crystal & symmetry & system & functional & remark & result & experiment \\
\hline
CdO & P3m1 & Al(Cd) center (site 2 of 6), 1/24 substitution & BEEF-vdW & doubtful: the moment doesn't fit the electron count, so bands are partly filled on this k-mesh & cell spin magnetic moment 0.544 μ_B; maximum atom-resolved spin moment 0.013 μ_B & - \\
AgBO2 & I-42d & - & DFT-PBEsol & - & C33 269.6 GPa; C44 94.18 GPa; polycrystalline Poisson's ratio ν (Hill average) 0.323; aggregate compressional wave velocity V_P 6.831 km s⁻¹; shear sound speed (polycrystalline) 3.493 km s⁻¹; Θ_D (elastic) 557.4 K & - \\
Sr2Pt4GaAl3 & C222 & Ba substituting for Sr, 1 in 6 & DFT-HSE06 & - & electronic density of states near the Fermi level (within about 0.4 eV) 0.391 states/eV per atom & - \\
CoCuO3 & R-3 & Rh(Co) center, 1/8 substitution & DFT-r2SCAN & - & electronic density of states near the Fermi level (within about 0.4 eV) 0.412 states/eV per atom; electron spin polarization in an energy window around E_F -47.01 %; maximum atom-resolved spin moment 0.836 μ_B & - \\
(100)-oriented SrRhNiGa2 surface & I-4m2 & 6.2 Å thin film & DFT-PBEsol & - & electronic density of states near the Fermi level (within about 0.2 eV) 0.561 states/eV per atom & - \\
Hf3Ti3GeSi2 & P-62m & - & DFT-r2SCAN & - & cell length a 7.022 Å; length of lattice vector c 3.644 Å; crystallographic density D_x 8.622 g/cm^3; ⟨d_NN⟩ 2.659 Å; minimum atomic pair distance r_min 2.551 Å & - \\
Mg5PdAl & P4/mmm & In(Mg) center (14-fold site), 1/20 substitution & DFT-HSE06 & - & electronic density of states near the Fermi level (within about 0.4 eV) 0.296 states/eV per atom & - \\
CoPS & Pmn2_1 & - & DFT-r2SCAN & - & average electron effective mass 0.75 m0 & - \\
(110)-oriented Ca4FeO5 surface & I4/m & 10.4 Å thin film & PBEsol+U & - & electron affinity 1.1 eV & - \\
β-CuCNS & P6_3mc & Ni(Cu) center, 1/8 substitution & PBEsol+DMFT & - & maximum dynamically screened moment of a d shell in the paramagnetic state 0.908 μ_B; largest instantaneous d-shell magnetic moment 1.058 μ_B & - \\
ZrCo4Ge6 & I-42m & - & DFT-PBEsol & - & volume 14 A^3/atom & - \\
Sc2MnS4 & C2/m & Cl substituting for S (4-fold site), 1 in 16 & DFT (LDA) & doubtful & cell spin magnetic moment 0.308 μ_B; maximum atom-resolved spin moment 4.489 μ_B & - \\
Mg2NiBr6 & C2/m & - & rVV10 & - & volume 26 A^3/atom & - \\
Ag5F3Br2 & C2/m & - & DFT-r2SCAN & doubtful & hole eff. mass (directional harmonic avg.) 1.046 m0 & - \\
(010)-oriented SrAgCrTe3 surface & P2_1/m & 8.4 Å thin film & BEEF-vdW & - & magnetization M 0.5 μ_B/atom & - \\
Os3As2 & P-3m1 & - & DFT-PBEsol & - & electronic density of states near the Fermi level (within about 0.4 eV) 0.699 states/eV per atom & - \\
Ta5Mo2 & R-3m & - & OFR2 & - & formation energy from the elements -0.1 eV/atom & - \\
CdZn5O6 & P31m & neutral Cd(Zn) center (site 1 of 2), 36 atoms/cell & DFT-HSE06 & - & theoretical largest spacing between adjacent energy levels near the Fermi level 2.015 eV; theoretical energy of the lowest unoccupied state relative to the highest occupied state 2.015 eV & - \\
Y3Pd12Ag & P4/mmm & - & DFT (LDA) & - & electronic density of states near the Fermi level (within about 0.4 eV) 0.731 states/eV per atom & - \\
Cd5SSe3Te & Cm & neutral Se vacancy (site 2 of 3), 30-atom cell & N12-SX & - & theoretical largest spacing between adjacent energy levels near the Fermi level 1.122 eV; theoretical energy of the lowest unoccupied state relative to the highest occupied state 1.122 eV & - \\
Ti & P6/mmm & Li substituting for Ti (14-fold site), 11.1% Li & DFT-r2SCAN & - & electronic density of states near the Fermi level (within about 0.4 eV) 1.075 states/eV per atom & - \\
CaRhSiN & P4/nmm & - & MACE-MPA-0 (machine-learned potential) & without LO-TO splitting & highest phonon wavenumber at q = 0 (without LO–TO splitting) 857 cm-1 & - \\
cubic NaNbO3 & - & - & DFT-r2SCAN & - & volume 12 A^3/atom & volume = 12.24 Å³/atom (diffraction) \\
CoNiPt2Se8 & P1 & - & DFT-HSE06 & doubtful: it includes the strain energy of another functional's geometry & formation energy from the elements -0.4 eV/atom & - \\
HfPd3 & Pm-3m & Ti(Hf) center, 1/8 substitution & PBEsol+SOC & - & maximum absolute local orbital moment 0.007 μ_B & - \\
Po & R-3m & neutral Ar(i) center, 32-atom supercell, elemental reference states & DFT-PBEsol & - & E_form 3.1 eV & - \\
TiMo6Al & C2/m & neutral Mo vacancy (next to 3 Al, 10 Mo and 1 Ti), 24-atom cell, from the pure elements & r²SCAN+rVV10 & doubtful: it includes the strain energy of another functional's geometry & E_form 3.2 eV & - \\
Zr3TiCo4Ni4Zn4 & I-42m & - & BEEF-vdW & doubtful: it includes the strain energy of another functional's geometry & energy relative to the composition-weighted average of TiCoNiZn and ZrCoNiZn in their I-4m2 forms 1.099 meV atom⁻¹ & - \\
Ba2Ag2Al2GaSn3 & C2 & - & DFT-PBEsol & - & formation energy from the elements -0.4 eV/atom & - \\
Na2TcI6 & R-3 & sheet, 3 layers & DFT-r2SCAN & - & work function φ 6.0 eV & - \\
FeCo2InN & P4/mmm & P substituting for N, 1 in 6 & HSE03 & - & cell spin magnetic moment 26.68 μ_B; maximum atom-resolved spin moment 2.527 μ_B & - \\
(11-20)-oriented La2Y3 surface & R-3m & 3.6 Å thin film & DFT-PBEsol & doubtful: the cells may differ in a second way, such as a distortion that only some of them made, so their differences needn't come from the stated change & electronic density of states near the Fermi level (within about 0.2 eV) 2.834 states/eV per atom & - \\